First-principles data

NaLiBi2Se4 (sodium lithium bismuth selenide) (P4mm) / PBEsol / cell volume per atom 25.5 Å^3/atom
beta-NaFeO2-type MgSiN2, +2.4% uniaxial strain along [010], other dimensions held / HSE03 / theoretical min. direct gap 5.455 eV; vs measured: MgSiN2 (Pna21): smallest direct gap = 6.35 eV (film, optical transmittance)
SnSeTe, sheet, on the lattice of WSeTe / WC / electron work function 5.11 eV
InAl3 intermetallic (P-6m2), on the lattice of CdAl3 / PBEsol (remark: doubtful) / electronic density of states near the Fermi level (within about 0.2 eV) 0.415 states/eV per atom / Fermi velocity averaged over the Fermi surface 12.00 10⁵ m/s
LiAgIn2Se4 (lithium silver indium selenide) (I-4) / r2SCAN (remark: doubtful: it includes the strain energy of another functional's geometry) / heat of formation -0.79 eV/atom
PbCaTiSnO6 (I-4) / PBEsol (remark: doubtful: it includes the strain energy of another functional's geometry) / heat of formation -2.31 eV/atom
Nb5MoC3N3 (P3m1) / r2SCAN / heat of formation -0.81 eV/atom
InGaAlSb3 (indium gallium aluminum antimonide) (P3m1) / PET-OMat-S (machine-learned potential) / VRH shear modulus G 22.55 GPa / E_Hill 57.41 GPa / c11 75.29 GPa / c12 27.10 GPa / c13 22.83 GPa / c33 83.67 GPa
In2GaAlSb4 (indium gallium aluminum antimonide) (Pmm2), +2% biaxial strain in the (001) plane / PBEsol / maximum distance from In to its first-shell neighbors 2.820 Å / strain perpendicular to the (001) plane -2.002 %
W2Co2CuAl3 intermetallic (Pmmm) / PBE / cell volume per atom 13.5 Å^3/atom
CeY intermetallic (R-3m) / PET-OMat-S (machine-learned potential) / VRH shear modulus G 22.42 GPa / E_Hill 54.80 GPa / c11 67.70 GPa / c12 10.91 GPa / c13 16.80 GPa / c33 71.94 GPa
Fe (I4/mmm), +0.8% biaxial strain in the (001) plane / PBE / strain perpendicular to the (001) plane -0.604 %
orthorhombic ZnSiN2 (Pna21), -1% uniaxial strain along [010] / PBEsol / a 5.258 Å / lattice parameter b 6.179 Å / c 5.038 Å / crystallographic density Dx 4.930 g/cm3 / average nearest-neighbor distance 1.811 Å / shortest bond length from N to its first coordination sphere 1.739 Å; vs measured: ZnSiN2 (Pna21): a = 5.246, b = 6.28, c = 5.022 Å (powder XRD, on the paper's own axes)
LiAlSn2O6 (lithium aluminum tin oxide) (Pmm2) / PBE / heat of formation -1.74 eV/atom
Fe3Co3Ni2 intermetallic (Pmmm) / PBEsol / electronic density of states near the Fermi level (within about 0.2 eV) 0.967 states/eV per atom / electron spin polarization in an energy window around EF -47.16 % / maximum local spin moment 2.543 μ_B
TiMoN2 (titanium molybdenum nitride) (P63/mmc), -3% biaxial strain in the (0001) plane / PET-OMat-S (machine-learned potential) (remark: without LO-TO splitting) / ω_max(Γ) 657 1/cm
cubic CoZrF6, +2% biaxial strain in the (110) plane / r2SCAN / cell volume per atom 16.6 Å^3/atom; vs measured: unstrained CoZrF6 (Fm-3m): volume = 15.93 Å³/atom (diffraction)
Mo5B2Si (I4/mcm) / r2SCAN+SOC / theoretical bandgap energy 0.00 eV; vs measured: band gap = 0 eV (Mo5SiB2 type (T2 phase), a metal, no gap)
LuCoO3 perovskite (Pnma) / PBE+U / maximum local spin moment 0.000 μ_B
Sr2TiRuO6 (strontium titanium ruthenium oxide) (P4/mmm), +1.2% biaxial strain in the (100) plane / PBEsol (remark: doubtful) / cell volume per atom 12.0 Å^3/atom
hexagonal-diamond Ge (P63/mmc) / GFN1-xTB (tight binding) / frequency of the lowest Γ-point optical mode (negative values denote imaginary frequencies) 48.31 1/cm
Mg2Zn5O7 (magnesium zinc oxide) (R3m), at 12 GPa / r2SCAN / a 3.151 Å / c 53.93 Å / crystallographic density Dx 5.238 g/cm3 / average nearest-neighbor distance 1.926 Å / shortest bond length from O to its first coordination sphere 1.915 Å / maximum distance from O to its first-shell neighbors 1.935 Å
ScSbSeSTe, sheet, -1% biaxial strain in its plane / LDA (remark: doubtful) / ionization potential (IP) 6.26 eV
As4O4SeTe (C2/m) / PBE (remark: doubtful: the gap is so narrow that the bands may be inverted) / directional harmonic mean hole mass ⟨1/mh*⟩⁻¹ 0.159 m0